We ran HSEsol+SOC on trigonal Si<sub>2</sub>CGe (P3m1, no. 156) ((0001) in-plane biaxial strain of +2.4%) and found that its calculated band gap is 0.00 eV.

We ran RS-DDH on monoclinic N<sub>2</sub>S<sub>3</sub>O<sub>2</sub> (C2/c, no. 15) (at p = 4 GPa) and found that its calculated band gap is 2.32 eV.

When monoclinic NaY<sub>2</sub>AgSe<sub>4</sub> (P2/m, no. 10) is calculated with r2SCAN0, the calculated band gap is 3.47 eV.

When W$_2$Nb$_2$Te$_5$Se$_3$ (No. 6) is calculated with BEEF-vdW, the calculated band gap is 0.00 eV.

We ran rev-vdW-DF2 on monoclinic Li<sub>2</sub>GeI<sub>4</sub> (C2/m, no. 12) and found that its calculated band gap is 2.05 eV.

When hexagonal Ni<sub>2</sub>Ge (P6<sub>3</sub>/mmc, no. 194) ((11-20) in-plane biaxial strain of +1%) is calculated with HISS, the calculated band gap is 0.00 eV.

When orthorhombic TaMoAu<sub>2</sub> (Cmmm, no. 65) (with the lattice vectors of TaMoIr<sub>2</sub>) is calculated with DFT-LDA, the calculated band gap is 0.00 eV.

When tetragonal Li<sub>2</sub>PbGeSe<sub>4</sub> (I-42m, no. 121) is calculated with rev-vdW-DF2, the calculated band gap is 1.54 eV.

We ran DD-r2SCANH on rhombohedral CdIn<sub>2</sub>SiO<sub>6</sub> (R3, no. 146) and found that its calculated band gap is 4.05 eV.

We ran BEEF-vdW on hexagonal TaAu<sub>2</sub> (P6/mmm, no. 191) and found that its calculated band gap is 0.00 eV.

We ran DFT (PBEsol) on tetragonal ZrSi<sub>3</sub>C<sub>4</sub> (P-4m2, no. 115) and found that its calculated band gap is 0.44 eV.

When Mn8SeTe7 (P3m1) is calculated with PBEsol+SOC (remark: not the ground state), the calculated band gap is 0.00 eV.

When hexagonal Pt<sub>2</sub>Si<sub>3</sub> (P6<sub>3</sub>/mmc, no. 194) is calculated with HSEsol, the calculated band gap is 0.00 eV.

We ran HSE06 hybrid DFT on monoclinic AuIn<sub>2</sub> (C2/c, no. 15) and found that its calculated band gap is 0.00 eV. As measured, AuIn2 (Fm-3m) has a band gap of 0 eV (a metal, no gap).

When monoclinic SiAs (C2/m) (at 1.5 GPa) is calculated with rVV10, the calculated band gap is 0.68 eV. Measurements on SiAs (C2/m) at ambient pressure find a band gap of 1.45 eV (powder, diffuse reflectance).

When Pb2Sn2SeTe3 (R-3m) is calculated with HSE06 hybrid DFT, the calculated band gap is 0.56 eV.

We ran HSE06 hybrid DFT on orthorhombic SrMg<sub>2</sub>Si<sub>2</sub>O<sub>7</sub> (Imm2, no. 44) and found that its calculated band gap is 5.60 eV.

We ran WC on cubic VPt (Pm-3m, no. 221) (with the lattice vectors of VRu) and found that its calculated band gap is 0.00 eV.

When tetragonal CSi<sub>11</sub> (P-4m2, no. 115) is calculated with GFN1-xTB (tight binding), the calculated band gap is 0.15 eV.

When VWSe2Te2 (P3m1) is calculated with HSE06 hybrid DFT, the calculated band gap is 0.00 eV.

We ran LDA (VWN) on trigonal BiTeF (P3m1, no. 156) and found that its calculated band gap is 1.07 eV.

When monoclinic SrCa<sub>5</sub>P<sub>3</sub>At<sub>3</sub> (Cm, no. 8) is calculated with r2SCAN meta-GGA, the calculated band gap is 2.08 eV.

When rutile GeO<sub>2</sub> (-2% axial strain in the [001] direction) is calculated with TASK, the calculated band gap is 3.38 eV. Experimentally, unstrained GeO2 (rutile, P42/mnm) has a band gap of 4.68 eV (10 K, optical absorption).

When cubic CaYCuAl (F-43m, no. 216) (with the lattice vectors of CaYCuGa) is calculated with HSEsol, the calculated band gap is 0.00 eV.

We ran TM on orthorhombic NbAu<sub>5</sub> (Cmmm, no. 65) and found that its calculated band gap is 0.00 eV.

When cubic Rb<sub>2</sub>NaCaF<sub>6</sub> (Fm-3m, no. 225) (at p = 3 GPa) is calculated with HSE06 hybrid DFT (remark: doubtful: a missing or small moment may come from starting with too little spin, or none), the calculated band gap is 0.00 eV.

When tetragonal ordered Cd<sub>0.5</sub>Zn<sub>0.5</sub>S (P-4m2, no. 115) is calculated with DFT (PBEsol), the calculated band gap is 1.37 eV.

We ran mBEEF on rocksalt HgSe (Fm-3m, no. 225) and found that its calculated band gap is 0.00 eV. Experimentally, HgSe (F-43m) has a band gap of 0.0 eV (zero-gap material).

We ran HISS on tetragonal CdPb<sub>4</sub>SSe<sub>4</sub> (I-4m2, no. 119) and found that its calculated band gap is 1.17 eV.

We ran GAM on orthorhombic ordered Ge<sub>0.125</sub>Si<sub>0.875</sub> (Pmm2, no. 25) (+1% axial strain in the [001] direction) and found that its calculated band gap is 0.76 eV.

We ran HSE06 hybrid DFT on triclinic ordered CaSi<sub>0.5</sub>Ge<sub>1.5</sub>O<sub>5</sub> (P-1, no. 2) and found that its calculated band gap is 4.90 eV.

We ran HSE06 hybrid DFT on trigonal Lu<sub>2</sub>O<sub>2</sub>Se (P-3m1, no. 164) (with the lattice vectors of Y<sub>2</sub>O<sub>2</sub>Se) and found that its calculated band gap is 2.80 eV.